Calculated properties

With MACE-MPA-0+D3(BJ) (machine-learned potential), we obtain for MgO$_6$Sn$_5$ (Pm) (pressurized to 2.5 GPa) a V/N of 17 Å³/atom.

Calculations on C$_2$GeRe$_4$SiY$_2$ (Amm2) (ε$_{biax}$ = +0.8% in the (001) plane) with DFT (PBEsol) yield a V/N of 16 Å³/atom.

With WC, we obtain for zincblende cadmium(II) telluride (F$\bar{4}$3m) a V/N of 34 Å³/atom. Experimentally, it has a volume of 34.01 Å³/atom (diffraction).

Calculations on ZrZn3 (P63/mmc) with SevenNet-0 (machine-learned potential) yield a V/N of 17 Å³/atom.